Computed values

* HfTaNi6 (P-6m2): PBEsol volume per atom 12.1 Å³/atom
* SnHfMg2O6 (P4/mmm): MACE-MPA-0 (machine-learned potential) volume per atom 13.2 Å³/atom
* NbZrSr2O6 (P4/mmm), at p = 8 GPa: PBE volume per atom 13.4 Å³/atom
* Ti6CN5 (P2/m), +1.6% equibiaxial strain in (001): CHGNet 0.3.0 (machine-learned potential) volume per atom 9.8 Å³/atom
* Pd2Pt2GeSi3 (Pm), at p = 10 GPa: PET-OMat-S (machine-learned potential) volume per atom 14.7 Å³/atom
* Ta2SbVO10 (Pm), at p = 5 GPa: SevenNet-0+D3(BJ) (machine-learned potential) volume per atom 11.7 Å³/atom
* hcp Co (P63/mmc), -1.2% biaxial strain in the (0001) plane: PET-OMat-S (machine-learned potential) volume per atom 10.6 Å³/atom [experiment: unstrained Co (P63/mmc): volume 11.08 Å³/atom (diffraction)]
* h-MgO (P63/mmc), started as wurtzite: rigid-ion Morse (force field) volume per atom 11.3 Å³/atom [experiment: MgO (Fm-3m): volume 9.34 Å³/atom (296 K, diffraction)]
* HfPtNi2Si4 (Pm): SevenNet-l3i5 (machine-learned potential) (remark: doubtful: it relaxed to a cell whose proportions differ from the given one's by over 8%) volume per atom 14.3 Å³/atom
* SnSi3CGe3 (Amm2), ε_[010] = +1%, uniaxial: PET-OMat-S (machine-learned potential) volume per atom 19.3 Å³/atom
* CdYNaN2 (P-4m2): AM05 volume per atom 19.9 Å³/atom
* Rh4PdNiS8 (F-43m): MACE-MPA-0 (machine-learned potential) volume per atom 17.1 Å³/atom
* GaAlBi2 (P3m1): r2SCAN+SOC volume per atom 32.3 Å³/atom
* InPS4 (I-4), ε_[001] = +3%, uniaxial: PBE volume per atom 26.1 Å³/atom [experiment: unstrained InPS4 (I-4): volume 23.87 Å³/atom (diffraction)]
* AgAsSe2 (R-3m): LDA volume per atom 20.1 Å³/atom [experiment: volume 22.54 Å³/atom (diffraction)]
* Al2Zr4SbP (Pm), +1.5% equibiaxial strain in (001): PBE volume per atom 20.2 Å³/atom
* ZnBe3Se4 (P3m1): PBEsol volume per atom 18.3 Å³/atom
* Co2Ir (P3m1), ε_[1-100] = +1%, uniaxial: PBE volume per atom 12.5 Å³/atom
* Cu3Ni (Cmmm), at p = 4.5 GPa: AM05 volume per atom 10.8 Å³/atom
* LuAP (R3m), -1% equibiaxial strain in (0001): PBE volume per atom 11.6 Å³/atom
* ordered SnS1.5Se0.5 (P3m1), +1.5% equibiaxial strain in (0001): PBE+D3(BJ) volume per atom 23.7 Å³/atom
* Fe2BSb (P2_1), +1.5% equibiaxial strain in (001): MACE-MPA-0 (machine-learned potential) volume per atom 14.1 Å³/atom
* ordered Sn0.75Ge0.25O2 (I-42m): rigid-ion Morse (force field) volume per atom 11.2 Å³/atom
* B11 AgTi (P4/nmm), +0.8% equibiaxial strain in (110): r²SCAN volume per atom 17.2 Å³/atom [experiment: unstrained AgTi (P4/mmm): volume 17.17 Å³/atom (diffraction)]
* MgGa2N2 (R-3m): MACE-MPA-0 (machine-learned potential) volume per atom 11.9 Å³/atom
* BiSbS2I2 (Pmn21), +1% uniaxial strain along [100]: PBE+D3(BJ) volume per atom 29.4 Å³/atom
* ordered HgS0.2Se0.8 (I-4m2): WC volume per atom 29.0 Å³/atom
* HfZr2TiO8 (C222): r²SCAN volume per atom 13.5 Å³/atom
* Al2CuNi (P4/mmm), -0.5% equibiaxial strain in (100): MACE-MPA-0 (machine-learned potential) volume per atom 12.5 Å³/atom
* Zn5CdSeTe5 (P3m1), +0.8% equibiaxial strain in (11-20): PBEsol volume per atom 28.2 Å³/atom
* fluorite CdF2 (Fm-3m), -3.6% biaxial strain in the (001) plane: MACE-MPA-0 (machine-learned potential) volume per atom 13.2 Å³/atom [experiment: unstrained CdF2 (Fm-3m): volume 13.03 Å³/atom (diffraction)]
* Al3Ga2InN6 (P3m1): PBEsol volume per atom 11.6 Å³/atom